First-principles data

MgCd5S4Se2 (space group Pmm2) by DFT-PBEsol (remark: without LO-TO splitting) -> highest phonon wavenumber at q = 0 (without LO–TO splitting) 333 cm^-1
NbTa2Li3O9 (space group Cmmm) by SevenNet-l3i5 (machine-learned potential) (remark: without LO-TO splitting) -> highest phonon wavenumber at q = 0 (without LO–TO splitting) 937 cm^-1
Ru6Hf2B (space group Fm-3m) by DFT-HSE06 (remark: without LO-TO splitting) -> highest phonon wavenumber at q = 0 (without LO–TO splitting) 600 cm^-1
Ga3B2As4Sb (space group Cm) by DFT-r2SCAN (remark: without LO-TO splitting) -> highest phonon wavenumber at q = 0 (without LO–TO splitting) 594 cm^-1
NiAs-type BaO (space group P63/mmc), -2% (11-20) biaxial strain by rigid-ion Morse (force field) (remark: without LO-TO splitting) -> highest phonon wavenumber at q = 0 (without LO–TO splitting) 480 cm^-1 [measured: unstrained BaO (Fm-3m): highest zone-centre phonon = 146 cm⁻¹ (infrared TO mode)]
NiCoLaB2 (space group I-4m2) by DFT-PBEsol (remark: without LO-TO splitting) -> highest phonon wavenumber at q = 0 (without LO–TO splitting) 578 cm^-1
AlCu4Sc (space group F-43m) by vdW-DF-C09 (remark: without LO-TO splitting) -> highest phonon wavenumber at q = 0 (without LO–TO splitting) 357 cm^-1
GaCd2AgTe4 (space group I-42m), +1% (001) biaxial strain by DFT-PBEsol (remark: without LO-TO splitting) -> highest phonon wavenumber at q = 0 (without LO–TO splitting) 194 cm^-1
InAl7As5Bi3 (space group R3m) by DFT-r2SCAN (remark: without LO-TO splitting) -> highest phonon wavenumber at q = 0 (without LO–TO splitting) 373 cm^-1
RuTa5 (space group Cmmm) by DFT-r2SCAN (remark: without LO-TO splitting) -> highest phonon wavenumber at q = 0 (without LO–TO splitting) 200 cm^-1
AgRb3I4 (space group Cmmm) by DFT-PBEsol (remark: without LO-TO splitting) -> highest phonon wavenumber at q = 0 (without LO–TO splitting) 136 cm^-1
Bi2Au2CaBa (space group P-3m1), at the lattice parameters of BaCaAu2Sb2 by PET-MAD-S 1.6 (machine-learned potential) (remark: without LO-TO splitting) -> highest phonon wavenumber at q = 0 (without LO–TO splitting) 180 cm^-1
MgSnPAs (space group I212121) by DFT-PBEsol (remark: without LO-TO splitting) -> highest phonon wavenumber at q = 0 (without LO–TO splitting) 337 cm^-1
Ga2Al2BP5 (space group R3m), on the lattice of Ga2Al2BAs5 by DFT-r2SCAN (remark: without LO-TO splitting) -> highest phonon wavenumber at q = 0 (without LO–TO splitting) 664 cm^-1
Al3NiW2 (space group R-3m) by EAM (force field) (remark: doubtful: it relaxed to a cell whose proportions differ from the given one's by over 8%; without LO-TO splitting) -> highest phonon wavenumber at q = 0 (without LO–TO splitting) 467 cm^-1
HfIrGe (space group P-6m2) by MACE-MPA-0 (machine-learned potential) (remark: without LO-TO splitting) -> highest phonon wavenumber at q = 0 (without LO–TO splitting) 214 cm^-1
GaInSSe (space group R3m) by DFT-PBEsol (remark: without LO-TO splitting) -> highest phonon wavenumber at q = 0 (without LO–TO splitting) 223 cm^-1
Mg2Cd2SSe3 (space group P3m1) by DFT-PBEsol (remark: without LO-TO splitting) -> highest phonon wavenumber at q = 0 (without LO–TO splitting) 351 cm^-1
AlNi5 (space group Cmmm), uniaxial strain ε = -4.5% along [001] by EAM (force field) (remark: without LO-TO splitting) -> highest phonon wavenumber at q = 0 (without LO–TO splitting) 377 cm^-1
Ir3CaB (space group Pm-3m) by SevenNet-l3i5 (machine-learned potential) (remark: without LO-TO splitting) -> highest phonon wavenumber at q = 0 (without LO–TO splitting) 464 cm^-1
Ag3YP (space group P4mm) by DFT-PBEsol (remark: without LO-TO splitting) -> highest phonon wavenumber at q = 0 (without LO–TO splitting) 307 cm^-1
tetragonal SrTiO3 (space group I4/mcm), -1% uniaxial strain along [100] by DFT-r2SCAN (remark: without LO-TO splitting) -> highest phonon wavenumber at q = 0 (without LO–TO splitting) 839 cm^-1 [measured: unstrained SrTiO3 (cubic perovskite, Pm-3m): highest zone-centre phonon = 546 cm⁻¹ (earlier experimental reports)]
Ga2C (space group P63/mmc) by PET-MAD-S 1.6 (machine-learned potential) (remark: without LO-TO splitting) -> highest phonon wavenumber at q = 0 (without LO–TO splitting) 566 cm^-1
CdPb6Te7 (space group I4/mmm) by DFT-r2SCAN (remark: without LO-TO splitting) -> highest phonon wavenumber at q = 0 (without LO–TO splitting) 133 cm^-1
CdCuAgSiSe4 (space group I-4) by DFT-PBEsol (remark: without LO-TO splitting) -> highest phonon wavenumber at q = 0 (without LO–TO splitting) 394 cm^-1
Ti5Te (space group Cmmm), external pressure of 8 GPa by DFT-PBEsol (remark: without LO-TO splitting) -> highest phonon wavenumber at q = 0 (without LO–TO splitting) 283 cm^-1
Hf4GaP (space group I422) by SevenNet-0 (machine-learned potential) (remark: without LO-TO splitting) -> highest phonon wavenumber at q = 0 (without LO–TO splitting) 287 cm^-1
Ga2Al2P3Sb (space group R3m), +2.25% shear strain between [0001] and [1-100] by DFT-r2SCAN (remark: without LO-TO splitting) -> highest phonon wavenumber at q = 0 (without LO–TO splitting) 448 cm^-1
BiYO4 (space group P2/c) by PET-OMat-S+D3(BJ) (machine-learned potential) (remark: without LO-TO splitting) -> highest phonon wavenumber at q = 0 (without LO–TO splitting) 607 cm^-1
Ga4CdSb4S (space group R3m) by DFT-r2SCAN (remark: without LO-TO splitting) -> highest phonon wavenumber at q = 0 (without LO–TO splitting) 329 cm^-1
K2NiF4-type TiSr2O4, +0.75% [001]/[110] shear strain by DFT-r2SCAN (remark: without LO-TO splitting) -> highest phonon wavenumber at q = 0 (without LO–TO splitting) 563 cm^-1 [measured: unstrained TiSr2O4 (I4/mmm): highest zone-centre phonon = 578 cm⁻¹ (powder, Raman)]
TiSn2S3Se3 (space group P3m1), external pressure of 2 GPa by r²SCAN+rVV10 (remark: without LO-TO splitting) -> highest phonon wavenumber at q = 0 (without LO–TO splitting) 355 cm^-1